Computed values

| Compound | Space group | Theory | Remark | net magnetization [Bohr magnetons per atom] | experiment |
|---|---|---|---|---|---|
| tetragonal MgTe₂O₅ | P4₂/nbc | HSEsol | - | 0.00 | - |
| monoclinic PbAgSbSe₃ | Cm | r2SCAN+rVV10 | - | 0.00 | - |
| monoclinic Fe₂Zn₇CaO₁₀ | Cm | r2SCAN | - | 0.00 | - |
| rhombohedral BiSr₃O₃I₃ | R3̄ | r2SCAN+rVV10 | - | 0.00 | - |
| cubic SiO₂ | I4̄3m | r2SCAN | - | 0.00 | - |
| K2Na13Bi5 | Immm | r2SCAN+rVV10 | - | 0.00 | - |
| orthorhombic Ba₃Li₄As₄ | Immm | PBE | - | 0.00 | - |
| trigonal CrTlTe₂ | P3̄m1 | r2SCAN | - | 0.76 | - |
| RuIr2Zn | P-6m2 | PBE | - | 0.00 | - |
| CeIr5 | F-43m | PBE | - | 0.00 | - |
| monoclinic ReHgCl₆ | C2 | r2SCAN+rVV10 | - | 0.00 | - |
| orthorhombic BeNaN | Pnma | r2SCAN+rVV10 | - | 0.00 | - |
| YbAlO3 | Pnma | r2SCAN | - | 0.20 | saturation moment per atom 0.76 μB (2 K, angle-dependent magnetisation at 5 T) |
| orthorhombic Mg₂PbO₄ | Imma | r2SCAN | - | 0.00 | - |
| hexagonal TlBr | P6̄m2 | vdW-DF-cx | - | 0.00 | - |
| RbPtCrF6 | F-43m | r2SCAN | - | 0.56 | - |
| monoclinic IrCs₄O₄ | C2/m | r2SCAN+rVV10 | - | 0.00 | - |
| Fe2Mo3O12 | Pbcn | r2SCAN+U | - | 0.00 | - |
| monoclinic ZnPS₃ | C2/m | r2SCAN+D4 | - | 0.00 | - |
| orthorhombic ordered Na₀.₅Li₂.₅BN₂ | Cmcm | r2SCAN | - | 0.00 | - |
| SrGeIrO6 | P312 | r2SCAN | the magnetic order is undecided | 0.00 | - |
| NaAsS2 | P21/c | PBE | - | 0.00 | - |
| rhombohedral BiLuTe₃ | R3m | r2SCAN+D4 | - | 0.00 | - |
| tetragonal Rh₂ErGe₂ | I4/mmm | PBE | 4f moments left out | 0.00 | - |